Formula	Space group	Method	Remark	Total magnetic moment per atom [μB per atom]	expt.
MnCrVO4	Imma, orthorhombic	r2SCAN+U	the magnetic order is undecided	0.1	-
cobalt metavanadate	C2/c, monoclinic	r2SCAN+U	-	0.0	CoV2O6 (P-1): saturation moment per atom = 0.3222 μB (powder, in a saturating field, 2 K, magnetisation isotherm)
CaLaAg	Pnma, orthorhombic	r2SCAN	-	0.0	-
Li3Mn2Fe3O8	Pc	r2SCAN	-	0.3	-
Cs2AgMnCl6	P4/mmm, tetragonal	r2SCAN+U+rVV10	-	0.4	-
CaInGaAs2	P-3m1	PBE	-	0.0	-
ErIrPtSi2	P4/nmm, tetragonal	PBE	4f moments left out	0.0	-
rubidium tetrafluoroaluminate	P-4, tetragonal	PBE	-	0.0	-
CsLuCuSe3	Cmcm	r2SCAN+rVV10	the magnetic order is undecided	0.1	-
nickel tantalate	P2_1/c, monoclinic	r2SCAN+U	the magnetic order is undecided	0.2	-
Li2FeI4	P-42m, tetragonal	r2SCAN+rVV10	-	0.0	-
Li5NCl2	R-3m, rhombohedral	r2SCANh	-	0.0	-
TlSr2GdTe4	I4/mmm, tetragonal	r2SCAN	-	0.0	-
Rb2FeTiO4	C2, monoclinic	r2SCAN+U	the magnetic order is undecided	0.5	-
Fe3Mo(SO4)6	R3, rhombohedral	r2SCAN	-	0.4	-
AgGeBr3	R3c, rhombohedral	vdW-DF-cx	-	0.0	-
demicheleite-(Cl) (bismuth sulfide chloride)	-	rev-vdW-DF2	-	0.0	-
AuScO2	P63/mmc	r2SCAN+rVV10	-	0.0	-
cadmium orthovanadate	P-1, triclinic	r2SCAN	-	0.0	-
Cs2CuFeBr6	I4/mmm	r2SCANh	-	0.0	-
europium(II) tetraborate	P1, triclinic	r2SCAN	the magnetic order is undecided	0.6	-
CuPdS4	P2/m, monoclinic	r2SCAN+rVV10	-	0.0	-
sodium cuprate(III)	Fd-3m, cubic	r2SCAN	-	0.5	-
NbIBr3	C2, monoclinic	r2SCAN+rVV10	-	0.0	-